DFT results

In2GaAlP3Sb (space group Cm, #8), +1% (001) biaxial strain by optB88-vdW (remark: doubtful: the gap is so narrow that the bands may be crossed or inverted) -> calculated E_gap 0.1 eV
Al3W2V (space group P4/mmm, #123) by DFT-PBEsol (remark: without LO-TO splitting) -> ω_max(Γ) 359 cm^-1
TaAuNi2 (space group I4/mmm, #139), fixed TaRhNi2 cell by DFT (LDA) -> N(E) within ~0.2 eV of EF 0.739 states/eV per atom, average Fermi velocity 2.677 10⁵ m/s, highest spin moment of any atom 0.000 μB
CaSiF6 (calcium hexafluorosilicate) (space group R-3, #148) by vdW-DF3-opt1 -> electron effective mass m* 0.57 m₀
ScNbO4 (scandium niobate) (space group C2/c, #15) by optPBE-vdW -> electron effective mass m* 1.51 m₀
CdI2-type SiS2 (space group P-3m1), +2.25% uniaxial strain along [11-20] by r²SCAN+rVV10 -> E(ε) − E(0) 5.399 meV/atom, uniaxial stress σ (positive in tension) 4.150 GPa
AgCl (silver chloride) (space group P63/mmc, #194) by hybrid DFT (HSE06) -> frequency of the lowest Γ-point optical mode (negative values denote imaginary frequencies) -69.82 cm^-1
Nb3CN2 (space group Amm2) by DFT (r2SCAN) (remark: without LO-TO splitting) -> ω_max(Γ) 715 cm^-1
CaIn2O4 (calcium indate) (space group P21/m, #11) by HSE06+BSE -> index of refraction at 589 nm (excitons included) 2.066
TiMoGe2Si2 (space group Amm2, #38) by DFT-PBEsol -> N(E) within ~0.2 eV of EF 0.421 states/eV per atom, modulus of rigidity (Hill average) 126.5 GPa, Young's modulus (Voigt–Reuss–Hill average) 302.8 GPa, polycrystalline Poisson's ratio ν (Hill average) 0.197, polycrystalline P-wave velocity 7.094 km/s, vt (polycrystal) 4.359 km/s
HgTe (space group F-43m), -1% uniaxial strain along [110] by DFT (r2SCAN) -> frequency of the lowest Γ-point optical mode (negative values denote imaginary frequencies) 101.0 cm^-1
Hg2Zn3S2Te3 (space group R3m, #160) by DFT (r2SCAN) -> frequency of the lowest Γ-point optical mode (negative values denote imaginary frequencies) 18.69 cm^-1
SbRuF6 (space group R-3) by DFT (r2SCAN) -> frequency of the lowest Γ-point optical mode (negative values denote imaginary frequencies) 116.2 cm^-1
Au2ZnSiTe4 (space group I-4, #82) by PET-OMat-S (machine-learned potential) -> modulus of rigidity (Hill average) 19.47 GPa, Young's modulus (Voigt–Reuss–Hill average) 51.11 GPa, single-crystal elastic constant C11 62.17 GPa, single-crystal elastic constant C12 36.75 GPa, single-crystal elastic constant C13 37.45 GPa, single-crystal elastic constant C33 60.84 GPa
ScRhTe (space group F-43m, #216) by PET-MAD-S 1.6+D3(BJ) (machine-learned potential) (remark: without LO-TO splitting) -> ω_max(Γ) 223 cm^-1
CuAl (space group P4mm, #99) by DFT-PBEsol -> average volume per atom 13 Å^3/atom; vs experiment: CuAl (C2/m): volume 14.03 Å³/atom (diffraction)
Co2TaSi3 (space group P-4m2, #115) by DFT (r2SCAN) -> formation energy -0.4 eV atom⁻¹
HfZrMoIr (space group F-43m, #216) by DFT-PBEsol -> single-crystal elastic constant C44 76.11 GPa, free-carrier plasma energy averaged over all directions 5.451 eV, ρ0λ averaged over transport directions 8.608 10⁻¹⁶ Ω m², polycrystalline Poisson's ratio ν (Hill average) 0.307, polycrystalline P-wave velocity 4.868 km/s, vt (polycrystal) 2.568 km/s
LiCu2PSe4 (space group I-42m) by DFT (r2SCAN) -> average volume per atom 21 Å^3/atom
Ca2RhCuGa (space group Imm2, #44), at 2 GPa by HISS -> N(E) within ~0.2 eV of EF 0.354 states/eV per atom
K2Be2PAs (space group P-6m2) by hybrid DFT (HSE06) -> calculated E_gap 1.6 eV
LiCa2PO (space group P4/mmm, #123) by MACE-MPA-0 (machine-learned potential) -> average volume per atom 18 Å^3/atom
Cd6S2Se3Te (space group P3m1, #156) by PET-OMat-S (machine-learned potential) -> frequency of the lowest Γ-point optical mode (negative values denote imaginary frequencies) 19.94 cm^-1, orientation-averaged phonon thermal conductivity at 300 K 3.769 W/mK, phonon thermal conductivity κph in the plane normal to c at 300 K 3.765 W/mK, lattice thermal conductivity in the c direction at 300 K 3.777 W/mK, isotropic average of the lattice thermal conductivity tensor at 300 K in the absence of isotopic disorder 3.824 W/mK
Pb2AlNbO6 (space group I4/m) by DFT-PBEsol -> modulus of rigidity (Hill average) 92.55 GPa, Young's modulus (Voigt–Reuss–Hill average) 237.9 GPa, single-crystal elastic constant C11 316.6 GPa, single-crystal elastic constant C12 101.6 GPa, single-crystal elastic constant C13 135.3 GPa
LiNbO3-type lithium tantalate, +1.6% (10-10) biaxial strain by DFT (r2SCAN) -> frequency of the lowest Γ-point optical mode (negative values denote imaginary frequencies) 142.0 cm^-1, average electronic part of the relative permittivity 4.578, mean long-wavelength refractive index 2.140; vs experiment: unstrained LiTaO3 (R3c): electronic permittivity 4.5 (single crystal, in the basal plane, 300 K, infrared reflectivity fit), refractive index 2.176 (single crystal, n0)
CaCuNiGa2 (space group I-4m2, #119) by HSEsol -> calculated E_gap 0.0 eV
Rb4NaH5 (space group R-3m, #166) by hybrid DFT (HSE06) -> single-crystal elastic constant C13 7.01 GPa, single-crystal elastic constant C33 26.95 GPa, single-crystal elastic constant C44 10.35 GPa, polycrystalline Poisson's ratio ν (Hill average) 0.293, polycrystalline P-wave velocity 2.917 km/s, vt (polycrystal) 1.577 km/s
K2SnNbO6 (space group Fm-3m, #225) by DFT (LDA) -> N(E) within ~0.2 eV of EF 0.481 states/eV per atom
NaAlSe2 (space group C2, #5), ε_[010] = -2.4%, uniaxial by DFT (r2SCAN) -> average volume per atom 36 Å^3/atom; vs experiment: unstrained NaAlSe2 (C2/c): volume 24.88 Å³/atom (diffraction)
Zn4SnGeO8 (space group C2/m, #12) by hybrid DFT (HSE06) -> formation energy -1.5 eV atom⁻¹
CB4Cl6O (space group R3m, #160) by RS-DDH -> calculated E_gap 7.0 eV
Rh2Sn3Pb (space group Fmm2) by DFT (r2SCAN) (remark: without LO-TO splitting) -> ω_max(Γ) 212 cm^-1